Simulation summary

r2SCAN meta-GGA predicts that MgCd4S2Te3 (R3m) (remark: without LO-TO splitting) has a top optical phonon of 363 cm⁻¹.
HSE06 hybrid DFT predicts that Ti3C2P (P63/mmc) has a volume of 11.5 Å³ per atom.
HSE12 gives CsCl-type AuMg a volume of 17.7 Å³ per atom. When AuMg (Pm-3m) is measured, the volume is 17.31 Å³/atom (diffraction).
r2SCAN meta-GGA predicts that 2H-CuAlO2 (P63/mmc) has a lowest optical phonon at the zone centre (negative if imaginary) of 76.87 cm⁻¹, a mean lattice thermal conductivity at 300 K of 65.41 W/(m K), a lattice thermal conductivity across the c axis at 300 K of 58.06 W/(m K), a lattice thermal conductivity along the c axis at 300 K of 80.09 W/(m K) and a mean lattice thermal conductivity at 300 K with a single isotope of each element of 66.42 W/(m K). As measured, CuAlO2 (delafossite, R-3m) has a thermal conductivity of 3.5 W/(m K) (298 K).